Experimentally, unstrained ZnCO3 (R-3c) has a volume of 9.39 Å³/atom (diffraction). Within DFT-r2SCAN, smithsonite (zinc carbonate) (No. 167) (biaxial ε$_∥$ = -3%, (11$\bar{2}$0) plane) is found to have an atomic volume of 9.0 A^3/atom. Mn2RuAl3 (P4/mmm) was studied in DFT-PBEsol, where its atomic volume equals 12.8 A^3/atom. As$_4$Ga$_4$InP (No. 160) was studied in DFT-r2SCAN, where its atomic volume equals 23.3 A^3/atom. BaOSeZn (No. 156) was studied in DFT-r2SCAN, where its atomic volume equals 22.9 A^3/atom. In experiments on HgTe (F-43m), the volume is 33.85 Å³/atom (diffraction). coloradoite (mercury telluride) was studied in PET-MAD-S 1.6+D3(BJ) (machine-learned potential), where its atomic volume equals 34.9 A^3/atom. Within DFT-r2SCAN, BrCa$_2$H$_3$ (No. 164) is found to have an atomic volume of 15.0 A^3/atom. Within DFT-r2SCAN, Al$_4$CuPt$_2$ (No. 123) is found to have an atomic volume of 15.2 A^3/atom. When unstrained Au2Nb3 (I4/mmm) is measured, the volume is 17.34 Å³/atom (diffraction). Au$_2$Nb$_3$ (No. 139) (biaxial ε$_∥$ = +1.2%, (001) plane) was studied in DFT-r2SCAN, where its atomic volume equals 17.9 A^3/atom. BiS2 (P-1) was studied in DFT-PBEsol, where its atomic volume equals 26.2 A^3/atom. Within HISS, CGaTaTi (No. 164) is found to have an atomic volume of 13.6 A^3/atom. AuCl$_2$Cs$_3$ (No. 139) was studied in DFT-PBEsol, where its atomic volume equals 42.0 A^3/atom. Within DFT-r2SCAN, AlMgYZn$_2$ (No. 119) is found to have an atomic volume of 19.5 A^3/atom. Au$_3$SnSr$_2$ (No. 166) was studied in DFT-PBEsol, where its atomic volume equals 23.4 A^3/atom. Within PET-OMat-S (machine-learned potential), MgMoRu$_2$ (No. 123) is found to have an atomic volume of 15.0 A^3/atom. As measured, TiSi2 (Fddd) has a volume of 14.14 Å³/atom (diffraction). Within optB88-vdW, C40 titanium disilicide is found to have an atomic volume of 14.4 A^3/atom. Within DFT-PBEsol, BrI$_2$Li$_2$Na (No. 139) (1 GPa) is found to have an atomic volume of 24.9 A^3/atom. Within DFT-r2SCAN, BaPdTe$_2$ (No. 119) is found to have an atomic volume of 31.1 A^3/atom. Ba$_2$S$_6$TiZr (No. 225) was studied in DFT-r2SCAN, where its atomic volume equals 23.9 A^3/atom. cubic antiperovskite Mg$_3$NSb (biaxial ε$_∥$ = +1.6%, (001) plane) was studied in SevenNet-0 (machine-learned potential), where its atomic volume equals 17.1 A^3/atom. Within DFT-PBEsol, Sc3InN4 (Pm-3m) (-3% uniaxial strain along [111]) is found to have an atomic volume of 11.3 A^3/atom. In the lab, PbSe (Fm-3m) shows a volume of 28.45 Å³/atom (120 K, diffraction). Within DFT-PBEsol, rock-salt lead selenide (No. 225) is found to have an atomic volume of 28.4 A^3/atom. CaPt2Ge2 (I4/mmm) was studied in DFT-r2SCAN, where its atomic volume equals 19.0 A^3/atom. FeTa$_5$ (No. 123) (biaxial ε$_∥$ = -2.4%, (100) plane) was studied in DFT-HSE06, where its atomic volume equals 16.7 A^3/atom. Nb$_2$Ru$_3$Y (No. 123) was studied in DFT-PBEsol, where its atomic volume equals 16.8 A^3/atom. Within optB88-vdW, Ca$_3$GaO (No. 221) is found to have an atomic volume of 21.7 A^3/atom. Within DFT-HSE06, AsBaO$_6$Rh (No. 149) is found to have an atomic volume of 14.1 A^3/atom. Within DFT-HSE06, Al$_3$CuNiRu (No. 99) is found to have an atomic volume of 12.8 A^3/atom. Within WC, ordered Mg$_{0.5}$Zn$_{0.5}$O (No. 160) (2.5 GPa) is found to have an atomic volume of 11.8 A^3/atom. As$_2$B$_3$GaSb$_2$ (No. 8) (uniaxial strain ε = +2% along [010]) was studied in DFT-r2SCAN, where its atomic volume equals 18.3 A^3/atom. Measurements on unstrained AlCu (C2/m) find a volume of 14.03 Å³/atom (diffraction). AlCu (No. 221) (biaxial ε$_∥$ = +0.8%, (001) plane) was studied in DFT (LDA) (remark: doubtful: the k-mesh, or the interpolation on it, may be too coarse), where its atomic volume equals 12.4 A^3/atom. Mg$_3$Si$_4$Y$_2$Zn (No. 69) was studied in HSE12, where its atomic volume equals 19.4 A^3/atom. Within DFT-PBEsol, GeInN$_2$Nb$_4$ (No. 187) is found to have an atomic volume of 14.6 A^3/atom.